Calculations on AgCS3 (R-3c) with MACE-MPA-0 (machine-learned potential) (remark: doubtful: it relaxed to a cell whose proportions differ from the given one's by over 8%) yield a softest optical mode frequency at q = 0 (negative if unstable) of 39.71 1/cm. With DFT (r2SCAN), we obtain for tetragonal barium molybdate ((001) biaxial strain, ε = +3%) an atomic volume of 17.2 Å3/atom. Experiment gives unstrained BaMoO4 (I41/a) a volume of 16.67 Å³/atom (298 K, diffraction).